Calculated properties

compound & space group & case & functional & remark & result & experiment \\
\hline
CdHg2S2Se & R3m & under biaxial strain of -0.75% in the (0001) plane & PBEsol & - & ΔE vs. the undeformed cell 0.938 meV per atom; average in-plane stress (tensile positive) -0.699 GPa & - \\
Li5MnPt6 & Immm & moments aligned ferromagnetically & r2SCAN & - & density of electronic states g(E) within roughly 0.4 eV on either side of the Fermi level 0.396 states/eV per atom; spin polarisation of the electronic states near the Fermi level 17.70 %; highest spin moment of any atom 3.841 μ_B & - \\
TaFeIrNi & Pmmm & - & LDA & without LO-TO splitting & ω_max(Γ) 259 cm^-1 & - \\
HgMg3Se2Te2 & R3m & - & r2SCAN & - & calculated energy band gap 1.0 eV & - \\
Yb2O2S (ytterbium oxysulfide) & P-3m1 & under 3 GPa & HSE06+BSE & - & n at 589 nm including e–h interaction 2.328 & - \\
Mn2GeI6 & C2/m & - & r2SCAN+rVV10 & - & total magnetic moment per atom 1.1 Bohr magnetons per atom & - \\
ZnHf4In5 & P4/mmm & - & HSE06 & - & heat of formation -0.1 eV/atom & - \\
Ca4Ni4Cd & C2/m & - & r2SCAN & - & mean distance between the cadmium site and the 4 closest atoms 2.608 Å & - \\
Sc2V3Rh & R-3m & - & SevenNet-0 (machine-learned potential) & - & lowest zone-center optical phonon frequency (negative if imaginary) 84.80 cm^-1 & - \\
PdPt4 & C2/m & at 4 GPa & r2SCAN & - & longest Pd–X distance (X = first-shell neighbor) 2.780 Å; change in cell volume -1.500 % & - \\
In4GaP4Bi & R3m & -1% biaxial strain in the (0001) plane & PET-MAD-S 1.6 (machine-learned potential) & - & V/N 26 A^3/atom & - \\
stannite Ag2ZnSiSe4 & - & under biaxial strain of -0.5% in the (001) plane & HSE06 & - & εzz (z normal to the (001) plane) 0.558 % & - \\
Ca2MnS3 & C2/m & - & PBEsol & - & distance from calcium to the closest atom in its first coordination shell 2.780 Å; longest Ca–X distance (X = first-shell neighbor) 2.788 Å & - \\
Ag7Ga & Fmmm & - & r2SCAN & - & density of electronic states g(E) within roughly 0.2 eV on either side of the Fermi level 0.271 states/eV per atom; arithmetic mean of the Voigt and Reuss shear moduli 23.32 GPa; E_Hill 65.03 GPa; Poisson's ratio from the Hill-averaged bulk and shear moduli 0.394; polycrystalline longitudinal elastic wave velocity vl 3.648 km s⁻¹; transverse sound velocity vt of the polycrystalline aggregate 1.526 km s⁻¹ & - \\
Hf4Cr3C2N5 & R3m & - & PBEsol & - & total magnetic moment per atom 0.4 Bohr magnetons per atom & - \\
RuCuAl & Imma & - & r2SCAN & doubtful: it includes the strain energy of another functional's geometry & heat of formation -0.2 eV/atom & - \\
AgAl4 & R-3m & -1.2% uniaxial deformation along [1-100] & PET-OMat-S (machine-learned potential) & - & V/N 17 A^3/atom & - \\
Co7Ni3 & C2/m & - & PBEsol & - & calculated energy band gap 0.0 eV & - \\
Sc4CSeS2 & Cmme & - & PBEsol & - & polycrystalline longitudinal elastic wave velocity vl 7.004 km s⁻¹; transverse sound velocity vt of the polycrystalline aggregate 4.188 km s⁻¹; elastic Debye temperature θD 539.4 K & - \\
In5As3S3 & Pmm2 & - & HSE06 & - & longest S–X distance (X = first-shell neighbor) 2.558 Å & - \\
Ru2Mo2Si3Ge & P4mm & - & PET-OMat-S (machine-learned potential) & - & C44 65.94 GPa; Poisson's ratio from the Hill-averaged bulk and shear moduli 0.349; polycrystalline longitudinal elastic wave velocity vl 6.022 km s⁻¹; transverse sound velocity vt of the polycrystalline aggregate 2.902 km s⁻¹; elastic Debye temperature θD 406.0 K & - \\
Cd2LaAuTe4 & P2/m & - & r2SCAN & - & V/N 30 A^3/atom & - \\
La3PbN2 & I4/mmm & keeping the La3SnN2 lattice & r2SCAN & - & average distance from each atom to its closest neighbor 2.629 Å; mean distance between the lead site and the 22 closest atoms 3.937 Å & - \\
La2Fe2O3S2 & I4/mmm & moments aligned ferromagnetically & AM05 & - & density of electronic states g(E) within roughly 0.2 eV on either side of the Fermi level 0.582 states/eV per atom; spin polarisation of the electronic states near the Fermi level -30.81 %; highest spin moment of any atom 3.046 μ_B & La2Fe2O3S2 (anti-Sr2MnO2Mn2Sb2 type, tetragonal, I4/mmm): ordered moment = 3.3 μB (for Fe, 1.8 K, neutron powder diffraction) \\